{"formula": "CoNi3Te8", "sg": "R-3", "xc": "r2SCAN", "atomic volume [Å3/atom]": 21.5}
{"formula": "body-centered tetragonal ZnO", "xc": "LDA+U", "atomic volume [Å3/atom]": 11.2, "experiment": "ZnO (P63mc): volume = 11.90 Å³/atom (293 K, diffraction)"}
{"formula": "monoclinic Br2 O2 Sr2 Zn1", "sg": "No. 12", "xc": "rVV10", "atomic volume [Å3/atom]": 22.4}
{"formula": "stannite-type Cu2CdSnTe4", "case": "uniaxial strain ε = -0.8% along [001]", "xc": "revPBE0", "atomic volume [Å3/atom]": 31.0}
{"formula": "monoclinic Se4 Sn1 Te1", "sg": "No. 12", "xc": "optB88-vdW", "atomic volume [Å3/atom]": 27.9}
{"formula": "tetragonal Ag1 Ba2 Cu1", "sg": "No. 123", "xc": "PBEsol", "atomic volume [Å3/atom]": 30.0}
{"formula": "CaInSiH", "sg": "P3m1", "xc": "rSCAN", "atomic volume [Å3/atom]": 19.8}
{"formula": "Be2SSe", "sg": "P-4m2", "case": "at 4 GPa", "xc": "HSE12s", "atomic volume [Å3/atom]": 14.9}
{"formula": "orthorhombic Co1 Ir1 Si4 Ti2 Zr2", "sg": "No. 21", "xc": "HSE06", "atomic volume [Å3/atom]": 15.6}
{"formula": "rhombohedral Hf1 In2 N2", "sg": "No. 166", "xc": "r²SCAN+D3(BJ)", "atomic volume [Å3/atom]": 17.3}
{"formula": "orthorhombic Ge1 Pb2 Sn1", "sg": "No. 25", "case": "P = 3 GPa", "xc": "HSEsol", "atomic volume [Å3/atom]": 31.8}
{"formula": "rhombohedral Nb1 O12 Y6", "sg": "No. 148", "xc": "PBEsol", "atomic volume [Å3/atom]": 13.3}
{"formula": "rhombohedral Ag2 O6 Sn1 Te1", "sg": "No. 146", "xc": "PBEsol", "atomic volume [Å3/atom]": 13.7}
{"formula": "rhombohedral Cd2 Mg2 S3 Te1", "sg": "No. 160", "xc": "PBEsol", "atomic volume [Å3/atom]": 25.8}
{"formula": "trigonal C1 Cu1 S2 Ta2", "sg": "No. 156", "xc": "TPSS", "atomic volume [Å3/atom]": 14.7}
{"formula": "cubic B1 N3 Zr4", "sg": "No. 221", "xc": "PET-OMAD-S (machine-learned potential)", "atomic volume [Å3/atom]": 12.3}
{"formula": "cubic Mg3 O4 Zn1", "sg": "No. 221", "case": "under biaxial strain of -1% in the (001) plane", "xc": "revTPSS", "atomic volume [Å3/atom]": 9.4}
{"formula": "rhombohedral C1 Ge3", "sg": "No. 166", "case": "under biaxial strain of +1.6% in the (0001) plane", "xc": "MACE-MPA-0 (machine-learned potential)", "atomic volume [Å3/atom]": 17.7}
{"formula": "tetragonal Au3 Cu1 Mn2", "sg": "No. 123", "xc": "PBEsol", "atomic volume [Å3/atom]": 15.0}
{"formula": "B11 TiAg", "xc": "SCAN", "atomic volume [Å3/atom]": 17.0, "experiment": "TiAg (P4/mmm): volume = 17.17 Å³/atom (diffraction)"}
{"formula": "orthorhombic N2 O1", "sg": "No. 62", "case": "P = 1 GPa", "xc": "HSE06+D3", "atomic volume [Å3/atom]": 14.4}
{"formula": "tetragonal Ge1 Ir1 Ru1 Si1", "sg": "No. 99", "xc": "HSE06", "atomic volume [Å3/atom]": 13.3}
{"formula": "tetragonal Br2 P1 Sb1 Sr4", "sg": "No. 119", "xc": "MACE-MPA-0 (machine-learned potential)", "atomic volume [Å3/atom]": 35.2}
{"formula": "tetragonal Be1 Li2 Si1 Te4", "sg": "No. 82", "case": "P = 4 GPa", "xc": "PBEsol+D3(BJ)", "atomic volume [Å3/atom]": 23.3}
{"formula": "trigonal Hg4 S1 Se1 Te2", "sg": "No. 156", "xc": "r²SCAN+SOC", "atomic volume [Å3/atom]": 31.2}
{"formula": "orthorhombic Cd2 Hg2 Se1 Te3", "sg": "No. 42", "xc": "PBEsol", "atomic volume [Å3/atom]": 32.9}
{"formula": "BaAg2Pb2", "sg": "I4/mmm", "xc": "PET-OMAD-S (machine-learned potential)", "atomic volume [Å3/atom]": 28.2}
{"formula": "tetragonal Au1 Pd2", "sg": "No. 139", "xc": "BEEF-vdW", "atomic volume [Å3/atom]": 16.7}
{"formula": "cubic B1 Ru3 Zr1", "sg": "No. 221", "xc": "r²SCAN+rVV10", "atomic volume [Å3/atom]": 13.8}
{"formula": "monoclinic Br1 Cl4 I1 Tl2 Zr1", "sg": "No. 8", "case": "under biaxial strain of +3% in the (001) plane", "xc": "PET-OMat-S (machine-learned potential)", "atomic volume [Å3/atom]": 35.7}
{"formula": "SnSi3", "sg": "P-3m1", "xc": "SG4", "atomic volume [Å3/atom]": 23.0}
{"formula": "monoclinic Ga1 In2 P3 Y6", "sg": "No. 12", "xc": "HSE06", "atomic volume [Å3/atom]": 25.7}